First-principles data

- La-Pt-Au compound LaPtAu₂ (space group C2/c), ε = +2.4% along [100], all other strain components zero: vdW-DF3-opt1 DOS within ~0.2 eV of EF 0.433 states/eV per atom
- Ni-Ag-Sn compound NiAgSn₂ (space group P2₁/m): BLYP DOS within ~0.2 eV of EF 0.381 states/eV per atom
- manganese cobalt germanide MnCoGe (space group P6₃/mmc), uniaxially strained by -2.25% along [112̄0]: DFT-PBEsol DOS within ~0.2 eV of EF 0.805 states/eV per atom, spin polarization ratio near the Fermi energy -12.55 %, maximum local spin moment 2.453 μB, total energy per atom referenced to zero strain 4.771 meV/atom, applied uniaxial stress (σ > 0 for tension) -5.738 GPa [measured: MnCoGe (hexagonal Ni2In-type, P63/mmc): ordered moment = 2.4 μB (for Mn, NMR)]
- Sc4PtNi2Al (space group R-3m), -0.5% biaxial strain in the (0001) plane: r2SCAN+SOC DOS within ~0.2 eV of EF 0.622 states/eV per atom